Measurements on KBiS2 (R-3m) find a volume of 27.18 Å³/atom (293 K, diffraction). PBE+D4 predicts that alpha-NaFeO2-type KBiS2 has a mean atomic volume of 26.9 Å^3/atom.
DFT-PBEsol gives LaYCr2O6 (space group R3) (+2% uniaxial strain along [0001], other dimensions held) a highest spin magnetic moment among all atomic sites of 2.829 μB.
PET-OMat-S (machine-learned potential) predicts that Ce2RuAlO6 (space group P4/mmm) has a mean atomic volume of 11.6 Å^3/atom.
DFT-PBEsol predicts that Sr2ZrSnO6 (space group Amm2) has a mean atomic volume of 13.8 Å^3/atom.